Computed values

Experiment gives undoped Bi2CuO4 (JCPDS 84-1969 phase, P4/ncc) a band gap of 1.72 eV (powder, UV-vis diffuse reflectance). At the PBE0 level, a Si dopant on a Cu site in kusachiite (copper bismuth oxide) (1 in 4) (remark: not the ground state; doubtful) shows a theoretical widest DOS gap near the Fermi level E_F of 2.040 eV. According to mBEEF, an isolated sheet of Pb2CaBr6 has a theoretical widest DOS gap near the Fermi level E_F of 3.679 eV and a theoretical energy of the lowest unoccupied state relative to the highest occupied state of 3.679 eV. At the HSE06 level, a Sn dopant on a Ge site in Zn2GeSiN4 [I-4, tetragonal] (1 in 4) shows a theoretical widest DOS gap near the Fermi level E_F of 3.628 eV and a theoretical energy of the lowest unoccupied state relative to the highest occupied state of 3.628 eV. According to N12, Mg2Cd5ZnS8 [Cm] has a theoretical widest DOS gap near the Fermi level E_F of 1.906 eV and a theoretical energy of the lowest unoccupied state relative to the highest occupied state of 1.906 eV. In the lab, undoped ZrSiO4 (amorphous) shows a band gap of 6.0 eV. At the r2SCAN level, an Ag dopant on a Si site in reidite (zirconium silicate) (1 in 4) shows a theoretical widest DOS gap near the Fermi level E_F of 3.301 eV and a theoretical energy of the lowest unoccupied state relative to the highest occupied state of 0.472 eV. Experiment gives Ag2V4O11 (C2/m) a band gap of 2.0 eV (nanostructure, diffuse reflectance). At the DD-RSH-CAM level, epsilon-Ag2V4O11 [C2/m] shows a theoretical widest DOS gap near the Fermi level E_F of 3.290 eV and a theoretical energy of the lowest unoccupied state relative to the highest occupied state of 3.290 eV. According to r2SCAN+D4, Ga substituting for Hg in Mg3HgTe4 [P-43m] (1 in 4) has a theoretical widest DOS gap near the Fermi level E_F of 1.218 eV and a theoretical energy of the lowest unoccupied state relative to the highest occupied state of 0.000 eV. At the optB86b-vdW level, Ge4Si3 [Cm] shows a theoretical widest DOS gap near the Fermi level E_F of 0.488 eV and a theoretical energy of the lowest unoccupied state relative to the highest occupied state of 0.488 eV. According to M11, a Se dopant on a S site in CdI2-type silicon disulfide (2.08% Se) (remark: doubtful: the k-mesh, or the interpolation on it, may be too coarse) has a theoretical widest DOS gap near the Fermi level E_F of 6.928 eV and a theoretical energy of the lowest unoccupied state relative to the highest occupied state of 6.928 eV. According to r2SCAN, the neutral Sc self-interstitial in NiSc7I12 [R-3, rhombohedral] (40-atom cell) has a theoretical widest DOS gap near the Fermi level E_F of 0.218 eV and a theoretical energy of the lowest unoccupied state relative to the highest occupied state of 0.218 eV. Measurements on undoped PtS (P42/mmc) find a band gap of 0.64 eV (thermal gap). At the r2SCAN level, a Ge dopant on a S site in tetragonal platinum(II) sulfide (1 in 16) shows a theoretical widest DOS gap near the Fermi level E_F of 0.278 eV and a theoretical energy of the lowest unoccupied state relative to the highest occupied state of 0.000 eV. At the HSE06 level, AuNa2Sb [Cmcm, orthorhombic] shows a theoretical widest DOS gap near the Fermi level E_F of 0.659 eV and a theoretical energy of the lowest unoccupied state relative to the highest occupied state of 0.659 eV. At the HISS level, HgTi2Cl4 [P-1, triclinic] (remark: doubtful) shows a theoretical widest DOS gap near the Fermi level E_F of 0.547 eV and a theoretical energy of the lowest unoccupied state relative to the highest occupied state of 0.547 eV. According to CAM-B3LYP, Ga4As3Bi [C2] (remark: doubtful) has a theoretical widest DOS gap near the Fermi level E_F of 1.722 eV and a theoretical energy of the lowest unoccupied state relative to the highest occupied state of 1.722 eV. At the HSE06 level, a Ca dopant on a Cd site in alpha-cesium tetraiodocadmate [P2_1/m, monoclinic] (1 in 4) shows a theoretical widest DOS gap near the Fermi level E_F of 4.036 eV and a theoretical energy of the lowest unoccupied state relative to the highest occupied state of 4.036 eV. At the HSE06 level, a Se dopant on a Br site (2-fold site) in cesium tribromide (CsBr3) [R-3m, rhombohedral] (1 in 24) (remark: doubtful) shows a theoretical widest DOS gap near the Fermi level E_F of 1.268 eV and a theoretical energy of the lowest unoccupied state relative to the highest occupied state of 1.268 eV. Experimentally, undoped CuGaO2 (R-3m) has a band gap of 2.55 eV (powder, optical absorption). At the LDA level, a Re dopant on a Ga site in α-copper gallium oxide (25% Re) (remark: doubtful) shows a theoretical widest DOS gap near the Fermi level E_F of 0.278 eV. As measured, undoped GeS2 (phase not stated) has a band gap of 3.4 eV. At the DD-r2SCANH level, a C dopant on a S site in germanium disulfide (GeS2) [P4_2/nmc, tetragonal] (1 in 16) shows a theoretical widest DOS gap near the Fermi level E_F of 2.000 eV, a theoretical energy of the lowest unoccupied state relative to the highest occupied state of 2.000 eV, a cell spin magnetic moment of 2 μ_B and a highest spin moment of any atom of 0.884 μ_B. At the LDA level, an I dopant on a Te site in Zn3CdS2Te2 [P-4m2, tetragonal] (1 in 8) shows a theoretical widest DOS gap near the Fermi level E_F of 0.495 eV and a theoretical energy of the lowest unoccupied state relative to the highest occupied state of 0.000 eV. According to r2SCAN+rVV10, a Hf dopant on a K site in orthorhombic perovskite potassium niobate (16.7% Hf) has a theoretical widest DOS gap near the Fermi level E_F of 2.718 eV and a theoretical energy of the lowest unoccupied state relative to the highest occupied state of 0.000 eV. According to DSH, indium tantalate (InTaO4) [Pnc2, orthorhombic] has a theoretical widest DOS gap near the Fermi level E_F of 6.167 eV and a theoretical energy of the lowest unoccupied state relative to the highest occupied state of 6.167 eV. Measurements on undoped ZnS (cubic, F-43m) find a band gap of 3.8 eV (single crystal). According to LDA, Si substituting for Zn in zinc-blende ZnS [F-43m] (1 in 16) has a theoretical widest DOS gap near the Fermi level E_F of 1.216 eV and a theoretical energy of the lowest unoccupied state relative to the highest occupied state of 1.017 eV. At the HSEsol level, Te substituting for Mg in MgC2 [P42/mnm] (25% Te) shows a theoretical widest DOS gap near the Fermi level E_F of 0.459 eV and a theoretical energy of the lowest unoccupied state relative to the highest occupied state of 0.459 eV. At the HSE06 level, Cl substituting for O (3-fold site) in Y2ScAlO6 [C2/m] (1 in 36) shows a theoretical widest DOS gap near the Fermi level E_F of 4.518 eV, a theoretical energy of the lowest unoccupied state relative to the highest occupied state of 1.286 eV, a cell spin magnetic moment of 1 μ_B and a highest spin moment of any atom of 0.098 μ_B. At the M06 level, a neutral vacant Te site (site 2 of 5) in Sb4SeTe5 [Cm, monoclinic] (30-atom cell) (remark: doubtful) shows a theoretical widest DOS gap near the Fermi level E_F of 1.175 eV and a theoretical energy of the lowest unoccupied state relative to the highest occupied state of 1.175 eV. At the DD-RSH-CAM level, CrAgO3F [C2/m, monoclinic] shows a theoretical widest DOS gap near the Fermi level E_F of 4.169 eV and a theoretical energy of the lowest unoccupied state relative to the highest occupied state of 4.169 eV. According to rev-vdW-DF2, In4Sr2O7N [Pma2, orthorhombic] (middle pair) (remark: doubtful: a label or description may not fit the structure that was computed) has a theoretical widest DOS gap near the Fermi level E_F of 0.705 eV and a theoretical energy of the lowest unoccupied state relative to the highest occupied state of 0.021 eV. At the LDA level, a neutral As interstitial in TlMnAsI6 [P312] (27-atom cell) shows a theoretical widest DOS gap near the Fermi level E_F of 0.388 eV and a theoretical energy of the lowest unoccupied state relative to the highest occupied state of 0.363 eV. According to HSE06, SnMn2MgO6 [R3, rhombohedral] (remark: doubtful) has a theoretical widest DOS gap near the Fermi level E_F of 1.252 eV. In experiments on undoped CaSnO3 (R-3), the band gap is 4.4 eV (powder, optical absorption). According to PBEsol, a Lu dopant on a Ca site in calcium stannate (CaSnO3) [R-3, rhombohedral] (25% Lu) has a theoretical widest DOS gap near the Fermi level E_F of 2.584 eV and a theoretical energy of the lowest unoccupied state relative to the highest occupied state of 0.000 eV. As measured, GeO2 (amorphous) has an optical gap of 5.6 eV (absorption edge, fused glass). According to PBEsol, germanium dioxide (GeO2) [Pnma, orthorhombic] has a theoretical widest DOS gap near the Fermi level E_F of 2.884 eV and a theoretical energy of the lowest unoccupied state relative to the highest occupied state of 2.884 eV. According to r2SCAN, Zn3CdTe4 [Pmm2, orthorhombic] has a theoretical widest DOS gap near the Fermi level E_F of 1.537 eV and a theoretical energy of the lowest unoccupied state relative to the highest occupied state of 1.537 eV.